## Ga₄Ir₄Sm₃ [No. 71]
GGA-PBE results
heat of formation: -0.70 eV/atom

## Mg3TeSeS [Cc]
r²SCAN results
density ρ: 3.17 g/cc
decomposition energy (negative if stable): 23 meV atom⁻¹
cohesive energy: 3.53 eV/atom

## La2Pt3Ge5 [P4/nmm]
r²SCAN results
heat of formation: -0.91 eV/atom

## ZnBe₃Tc₂ [No. 194]
r²SCAN results
heat of formation: -0.27 eV/atom

## CsMnCrF6 [P4122]
r2SCAN+U results
heat of formation: -3.08 eV/atom

## YCCl [C2/m]
GGA-PBE results
average volume per atom: 22.1 Å^3/atom

## Sn₃Cu₁₀Pd₅ [No. 107]
r²SCAN results
density ρ: 9.82 g/cc
decomposition energy (negative if stable): 78 meV atom⁻¹
cohesive energy: 4.00 eV/atom
density of states at the Fermi energy: 0.29 per eV per atom

## Mo₅Li₄O₁₀ [No. 12]
r2SCAN+U results
heat of formation: -2.00 eV/atom

## Ag₃NaKF₅ [No. 160]
r2SCAN+U results
average volume per atom: 14.8 Å^3/atom

## AgIrP₂O₈ [No. 2]
HSE06 results
net magnetic moment μ: 0.00 μ_B/atom

## BiMnO₅As [No. 2]
a Pourbaix diagram (r2SCAN+U, with tabulated energies of ions and oxides) results
maximum fraction of atoms other than O and H dissolved or released as gas at pH 0 between 1.23 and 1.8 V: 67 %
volume of oxygen-bearing solid products relative to the original volume at the maximum Pourbaix decomposition energy (pH 0, 1.23 to 1.8 V): 0.4
maximum Pourbaix decomposition energy at pH 0 from 1.23 to 1.8 V: 0.33 eV/atom

## CrB₃O₆ [No. 176]
r2SCAN+U results
heat of formation: -2.54 eV/atom